First-principles data

SnNi2S3 [P-3m1] was studied in LDA, where its average DOS within approximately ±0.4 eV of the Fermi level equals 0.568 states/eV per atom.
Within PBEsol, a neutral vacant germanium site (VGe) (next to 3 Ge and 1 Sn) in ordered Sn0.25Si0.25Ge0.5 [P3m1] (32-atom host supercell) is found to have an average outward relaxation of the first-neighbor shell around the defect of -0.286 Å and a largest host-atom relaxation distance of 0.718 Å.
Within HSE06, a neutral cesium antisite on the potassium site (CsK) (next to 3 Bi, 3 Cs and 3 Rb) in CsRb3K2Bi2 [P3m1] (32-site supercell, all Δμ = 0 relative to the elemental phases) is found to have a defect formation energy of 0.24 eV.
As measured, Ba2NiSi3 (P-62m) has a = 11.392, c = 3.938 Å (293 K). Ba2NiSi3 [P-62m] was studied in r2SCAN, where its a-axis lattice constant equals 11.43 Å and its lattice constant c equals 3.890 Å.